Simulation summary

Crystal  Space group  Case  Method  Remark  Result  observed
CaMnSi  #129  uniaxial strain ∥ [001]: +0.75%  r²SCAN  -  calculated bandgap 0.0 eV  -
hcp copper  -  (11-20) plane strained biaxially by -1.2%  WC  -  near-Fermi-level density of states (DOS, window half-width ≈ 0.2 eV) 0.321 states/eV per atom; Fermi-surface average of vF 9.673 10⁵ m/s; E_strain 2.723 meV/atom; avg. in-plane stress (+ = tension) -3.015 GPa  -
titanium dioxide-II  #60  (010) plane strained biaxially by -3%  PBE  -  static relative permittivity 52  unstrained TiO2 (phase not stated): static permittivity = 90 (ceramic, 293 K)
Mg3ZnSi2O8  R-3m  -  rigid-ion Morse (force field)  -  elastic tensor component C44 95.86 GPa  -
Ni2Si (dinickel silicide)  #139  cell parameters taken from Pt2Si  PBE  -  total magnetic moment per atom 0.0 μ_B/atom  -
TiNbCN  R3m  -  PBEsol  -  ΔEf -1.2 eV/atom  -
ε-Ag3Sn  #59  -  MS2  -  near-Fermi-level density of states (DOS, window half-width ≈ 0.2 eV) 0.252 states/eV per atom  -
HfO2  P42/nmc  -2% uniaxial strain along [001]  PBEsol  doubtful; without LO-TO splitting  highest phonon wavenumber at q = 0 (without LO–TO splitting) 686 cm-1  unstrained HfO2 (P21/c): highest zone-centre phonon = 773 cm⁻¹ (Raman scattering)
PbZnO2  #129  (001) plane strained biaxially by +3%  PBE+D3(BJ)  without LO-TO splitting  highest phonon wavenumber at q = 0 (without LO–TO splitting) 435 cm-1  -
body-centered cubic nickel  -  at a pressure of 4.5 GPa  PBEsol  doubtful  near-Fermi-level density of states (DOS, window half-width ≈ 0.2 eV) 1.805 states/eV per atom; spin polarization ratio near the Fermi energy -49.75 %  -
ScSi2NbO8  #119  (110) plane strained biaxially by -2.4%  PBEsol  -  electron band mass 1.59 m0  -
α-zirconium  #194  -  optB88-vdW  -  average volume per atom 23 Å^3/atom  volume = 23.28 Å³/atom (diffraction)
SrAgPO4  #63  cell parameters taken from CaAgPO4  HSE06@PBE  -  calculated Eg^dir 4.933 eV  -
La2YLuO6  #156  +1.5% [11-20] uniaxial strain, lateral dimensions fixed  PBE  -  nearest-neighbor distance averaged over all atoms 2.341 angstrom; d_min(La–first shell) 2.315 angstrom; maximum first-shell bond length around lanthanum 2.755 angstrom  -
CdS  P63mc  on the lattice of CdSe  PBE+D3  -  lowest zone-center optical phonon frequency (negative if imaginary) 48.21 cm-1  -
Sr2RuSnO6  I4/m  -1.6% biaxial strain in the (001) plane  PBEsol  -  perpendicular strain ε⊥ along the (001) normal 1.250 %  -